When orthorhombic ZnTeMoO₆ (P2₁2₁2, no. 18) is calculated with r2SCAN+D3(BJ), the volume is 13 Å3/atom. In the lab, it shows a volume of 13.16 Å³/atom (293 K, diffraction).
When a sheet of ScSbSe3 (P21/m) (1 layer) is calculated with PET-OMAD-S+D3(BJ) (machine-learned potential), the cleavage energy E_cl is 0.6 J/m2.
When SrRhGe3 (I4mm) is calculated with r2SCAN meta-GGA, the volume is 20 Å3/atom.
We ran optPBE-vdW on the (10-10) surface of Zn3S2Te (P63mc) (6.8 Å film) and found that its calculated E_g is 0.6 eV.
We ran Stillinger-Weber (force field) on tetragonal CdZn₄S₃Se₂ (I4̄m2, no. 119) and found that its min. optical phonon freq. at Γ (imag. as negative) is 59.58 cm⁻¹.
We ran AM05 on Ge replacing Be in wurtzite BeO (P6₃mc, no. 186) (sublattice concentration 1/36) (remark: doubtful: it includes the strain energy of another functional's geometry) and found that its substitutional energy is 7.5 eV.
We ran r2SCAN meta-GGA on Cd substituting for Cu in CuInTe2 (I-42d) (1 in 8) and found that its lattice parameter a is 6.302 angstrom, its lattice constant c is 12.58 angstrom, its doped-site bond distance d_avg, averaged over the 4 nearest neighbours is 2.829 angstrom and its volumetric strain based on volume per atom is 2.978 %.
We ran MS-B86bl on tetragonal Ir-Pt-Al compound Ir₄PtAl₅ (P4/mmm, no. 123) (remark: doubtful: it includes the strain energy of another functional's geometry) and found that its ΔE_f is -1.0 eV atom⁻¹.
We ran r2SCAN meta-GGA on the fergusonite GdNbO₄ (010) surface (16.5 Å thick film) and found that its magnetization M is 1.2 Bohr magnetons per atom.
When the (100) face of tetragonal potassium cadmium arsenide (KCdAs) (P4/nmm, no. 129) (11.3 Å thick film) is calculated with optB88-vdW, the electron affinity (EA) is 3.1 eV.
When monoclinic Ca-Al compound Ca₅Al₄ (C2/m, no. 12) is calculated with SOGGA11, the density of states within about 0.4 eV of the Fermi energy is 0.724 states/eV per atom.
When Cl replacing Br in orthorhombic EuBrI (Pnma, no. 62) (sublattice concentration 1/8) is calculated with PET-OMat-S (machine-learned potential), the substitutional energy is -0.6 eV.
When the rhombohedral La-Y compound La₂Y₃ (101̄1) surface (R3̄m, no. 166) (9.3 Å thick film) is calculated with HSE06 hybrid DFT (remark: doubtful: it includes the strain energy of another functional's geometry), the surface energy γ is 1.0 J/m2.
We ran HSE06 hybrid DFT on Ag substituting for Hg in HgZn3Se4 (P3m1) (1 in 4) (remark: doubtful) and found that its calculated max. energy gap near E_F is 1.172 eV, its net spin magnetisation per cell is 0.000 Bohr magnetons and its highest spin moment of any atom is 0.000 Bohr magnetons.
When a freestanding sheet of niobium molybdenum sulfide (Nb₂MoS₆) is calculated with DFT (PBEsol), the ΔE_f is -1.1 eV atom⁻¹.
When a neutral vacant Ge site in monoclinic Ti₄Si₃Ge (P2/m, no. 10) (32 atoms/cell) is calculated with DFT-LDA, the density of states within about 0.4 eV of the Fermi energy is 0.707 states/eV per atom.
When a freestanding sheet of monoclinic zirconium titanium sulfide (Zr₃Ti₂S₁₀) (C2/m, no. 12) (2L) is calculated with rVV10, the cleavage energy E_cl is 0.4 J/m2.
When Sc2Cu2In (P4/mbm) is calculated with r2SCAN meta-GGA, the density of states within about 0.2 eV of the Fermi energy is 0.708 states/eV per atom.
We ran LDA (VWN) on the (100) surface of RuNiCuAl2 (I4mm) (5.9 Å film) and found that its calculated E_g is 0.0 eV.
When S replacing O (next to 2 Sb) in trigonal Ba₃AlSb₂O₉ (P3̄m1, no. 164) (sublattice concentration 1/18) is calculated with DFT (PBEsol), the substitutional energy is 3.7 eV.
When the (100) face of tetragonal silver copper indium selenide (AgCuIn₂Se₄) (I4̄2m, no. 121) (8.9 Å thick film) is calculated with HSE06 hybrid DFT, the calculated E_g (direct) is 1.092 eV. Experiment gives AgCuIn2Se4 (alloy, I-42d) a band gap of 1.14 eV (film, optical absorption).
When In replacing Cu in stannite-type Cu₂ZnSiTe₄ (sublattice concentration 1/8) is calculated with r2SCAN meta-GGA, the lattice parameter a is 6.084 angstrom, the lattice constant c is 11.94 angstrom, the doped-site bond distance d_avg, averaged over the 4 nearest neighbours is 2.807 angstrom and the volumetric strain based on volume per atom is 3.910 %.
We ran HSE06 hybrid DFT on tetragonal In₄AsPSb₂ (I4̄, no. 82) and found that its directional harmonic mean hole mass ⟨1/m_h*⟩⁻¹ is 0.082 m_e and its mixing energy relative to In₂PSb and In₂AsSb in the I4̄2d structure is 0.536 meV atom⁻¹.
When the (100) face of tetragonal europium rhodium silicide (EuRhSi₃) (I4mm, no. 107) (6.2 Å thick film) is calculated with HSE06 hybrid DFT (remark: doubtful: it includes the strain energy of another functional's geometry), the surface energy γ is 1.1 J/m2.